DFT results

| formula | space group | case | functional | remark | result | expt. |
|---|---|---|---|---|---|---|
| As4 Ca1 Cu4 F4 Pb3 | I4mm | - | MS-PBEl | - | density of states within about 0.4 eV of the Fermi energy 0.344 states/eV per atom | - |
| HfNH | F-43m | (110) surface, 5.2 Å film | DFT-r2SCAN | - | conduction band minimum below the vacuum level 3.18 eV | - |
| Sr2Pd3AsP2 | Immm | - | SG4 | - | density of states within about 0.4 eV of the Fermi energy 0.401 states/eV per atom | - |
| Ag11 Sr3 | C2/m | Hf_{Sr} defect (16-fold site), substitution level 1/6 | optPBE-vdW | - | density of states within about 0.4 eV of the Fermi energy 0.417 states/eV per atom | - |
| InGaAl2P4 | R3m | neutral P vacancy (next to 1 Al and 3 In), 32-atom cell | DFT (LDA) | doubtful | net spin magnetisation per cell 0.000 μB; highest spin magnetic moment among all atomic sites 0.000 μB | - |
| Hf1 S4 W1 | P2₁ | (1 0 0) surface, 11.3 Å thick layer | DFT-PBEsol | - | ionization potential (IP) 4.92 eV | - |
| Ba2 F1 O3 Y1 | P4/nmm | (1 0 0) surface, 10.8 Å thick layer | DFT (LDA) | - | ionization potential (IP) 3.82 eV | - |
| GeSi2 | Pmna | - | MACE-MPA-0 (machine-learned potential) | - | atomic volume 21.3 Å³/atom | - |
| Ba4 Cd4 Pd1 Rh7 | Cm | - | PET-OMat-S (machine-learned potential) | - | atomic volume 26.6 Å³/atom | - |
| Ru1 Ta5 W4 | P4/mmm | (1 1 0) surface, 9.0 Å thick layer | DFT-PBEsol | - | computed E_gap 0.00 eV | - |
| F8 Mg1 Sr1 Zn2 | Cmmm | (0 1 0) surface, 7.0 Å thick layer | HSEsol | - | computed E_gap 6.90 eV | - |
| YSiO | R-3m | (11-20) surface, 9.4 Å film | MACE-MPA-0 (machine-learned potential) | - | surface energy 1.07 J/m² | - |
| As7 Ga1 In6 | Cm | Sn_{In} defect (site 6 of 6), substitution level 1/18 | rMS-RPBEl | doubtful: it includes the strain energy of another functional's geometry | energy of substitution 0.59 eV | - |
| Cd1 S2 Zn1 | P4̄m2 | (1 0 0) surface, 5.9 Å thick layer | DFT-PBEsol | - | computed direct band gap 1.913 eV | - |
| scandium niobate | I4₁/a | - | DFT-HSE06 | - | computed E_gap 4.95 eV | ScNbO4 (monoclinic wolframite-type, P2/c): band gap 4.8 eV (powder, UV-vis diffuse reflectance) |
| Ge1 S1 Se1 | Pccm | - | DFT (LDA) | doubtful: it includes the strain energy of another functional's geometry | formation energy from the elements -0.24 eV per atom | - |